Calculated properties

| Formula | Space group | System | Theory | Remark | Result | experimental value |
|---|---|---|---|---|---|---|
| Pt6CoPdSi8 | Pm | - | DFT (PBE) | doubtful: it includes the strain energy of another functional's geometry | formation energy -0.61 eV per atom | - |
| AlAs | - | (001) film, about 8 Å thick, with B for the outermost Al | DFT (PBE) | - | density of states within about 0.2 eV of the Fermi level 0.539 states/eV per atom | - |
| PbHfO3 (lead hafnium oxide) | P4mm, no. 99 | - | DFT (PBE) | doubtful | highest zone-centre vibration of the computed cell 799.8 cm⁻¹ | - |
| Mg-Zn compound MgZn2 | Cmcm, no. 63 | - | DFT (PBEsol) | - | volume 16.3 Å³ per atom | MgZn2 (P63/mmc): volume = 16.23 Å³/atom (diffraction) |
| Be2Mg2ZnO5 (beryllium magnesium zinc oxide) | Imm2, no. 44 | - | MACE-MPA-0+D3(BJ) (machine-learned potential) | - | transverse speed of sound in a polycrystal 4.121 km/s; elastic Debye temperature 644.3 K | - |
| ordered Mg0.2Zn0.8S0.8Se0.2 | R3m, no. 160 | (11-20)-oriented surface, 7.7 Å thick film | r2SCAN meta-GGA | - | ionization energy 6.23 eV | - |
| ordered Ba0.5Sr0.5TiO3 | Amm2, no. 38 | nitrogen on the oxygen site (site 4 of 4), 16.7% N substitution | DFT (PBEsol) | doubtful | largest spin moment on one atom 0.478 μB | - |
| FeSbO4 | Cmmm, no. 65 | fluorine on the oxygen site (next to 1 Fe and 2 Sb), substitution level 1/16 | r2SCAN+rVV10 | doubtful | net spin moment of the cell 0.111 μB; largest spin moment on one atom 3.899 μB | - |
| HfSSe | P-6m2, no. 187 | chlorine on the selenium site, substitution level 1/8 | r2SCAN+D3(BJ) | doubtful | density of states within about 0.4 eV of the Fermi level 0.226 states/eV per atom | - |
| Mg-Cd compound Mg5Cd | C2/m, no. 12 | - | PET-OMAD-S (machine-learned potential) | - | lowest optical phonon at the zone centre (negative if imaginary) 49.34 cm⁻¹ | - |
| monoclinic AlNbO4 | C2/m, no. 12 | - | HSE06@PBE | - | computed smallest direct gap 5.816 eV | - |
| Ga2AlP3 | I-4m2 | (100) surface, 5.8 Å film | HSE06@PBE | - | electron affinity 4.87 eV | - |